Calculated properties

At the LDA level, Ca2FeI6 (space group Fm-3m) shows a volume of 30.7 Å3/atom. At the r2SCAN level, yttrium scandate (YScO3) (space group R-3c) shows a volume of 12.5 Å3/atom. According to LDA, GaAlNP (space group P3m1) (-2.4% uniaxial strain along [11-20]) has a volume of 14.9 Å3/atom. At the PBE+D3(BJ) level, NbWS2Se2 (space group Pm) (-1.5% uniaxial strain along [010]) shows a volume of 19.1 Å3/atom. At the PET-MAD-S 1.6 (machine-learned potential) level, Ta3NbC4 (space group I4/mmm) shows a volume of 11.1 Å3/atom. At the PBEsol level, palladium (Pd) shows a volume of 14.4 Å3/atom. As measured, it has a volume of 14.71 Å³/atom (diffraction). At the PBE+D3 level, ordered Sn0.5Ge0.25Si0.25 (space group P-4m2) shows a volume of 28.7 Å3/atom. At the PBEsol level, InGaPSb (space group P3m1) shows a volume of 27.0 Å3/atom.